crystal & space group & system & theory & remark & result & experiment \\
\hline
α-TiCl3 & R-3 & - & rev-vdW-DF2 & - & largest atomic spin magnetic moment 0.834 μ_B & - \\
cubic ordered Hf0.5Zr0.5Mn2 & F-43m & AFM ↑↑↓↓ & r2SCAN & doubtful & largest atomic spin magnetic moment 3.145 μ_B; energy relative to the ferromagnetically initialized state -185.7 meV per Mn atom & - \\
rhombohedral Ba2LaRuO6 & R-3 & uniaxial [0001] strain of +1% & MGGAC & - & largest atomic spin magnetic moment 2.242 μ_B & unstrained Ba2LaRuO6 (P-1): ordered moment 1.96 μB (powder, for Ru, neutron diffraction) \\
cubic LiSmS2 & Fd-3m & - & HSE06 & - & largest atomic spin magnetic moment 5.025 μ_B & - \\